3R-CrAgO2 by PBE → volume 12.1 A^3/atom [expt.: volume 11.90 Å³/atom (diffraction)]
lutetium palladium antimonide (Lu5Pd2Sb) (I4/mcm, no. 140) by r²SCAN → volume 23.7 A^3/atom
lead platinum oxide (Pb2PtO6) (Pnnm, no. 58) by r²SCAN → volume 15.2 A^3/atom
ZrMn2 (P63/mmc) by r²SCAN → volume 16.6 A^3/atom
rhombohedral La2NiMnO6 (R-3) by PBE → volume 11.8 A^3/atom
rubidium lead bromide (RbPbBr3) (R-3, no. 148) by r2SCAN+rVV10 → volume 40.1 A^3/atom
barium calcium titanium oxide (BaCaTiO4) (I-4, no. 82) by r²SCAN → volume 18.0 A^3/atom
rhenium oxide (ReO2) (Pa-3, no. 205) by PBE → volume 10.3 A^3/atom [expt.: ReO2 (Pbcn): volume 10.41 Å³/atom (diffraction)]
intermetallic MgPd2Ag (I4/mmm, no. 139) by r²SCAN → volume 15.9 A^3/atom
PbFCl-type EuOCl (P4/nmm) by PBE → volume 18.2 A^3/atom [expt.: volume 17.54 Å³/atom (diffraction)]
cobalt iodide (CoI6) (I4_1/a, no. 88) by r2SCAN+U → volume 112.5 A^3/atom
CaSiAs2 (I-42d, no. 122) by r2SCAN+rVV10 → volume 23.7 A^3/atom
cesium palladium chloride (Cs2PdCl6) (Fm-3m, no. 225) by HSEsol → volume 29.7 A^3/atom
intermetallic Co3Ni4Cu (I4/mmm, no. 139) by r²SCAN → volume 10.8 A^3/atom
sodium yttrium cadmium oxide (NaYCdO3) (C2/m, no. 12) by r2SCAN+rVV10 → volume 13.2 A^3/atom
KSbAs2O8 (R-3, no. 148) by r²SCAN → volume 15.3 A^3/atom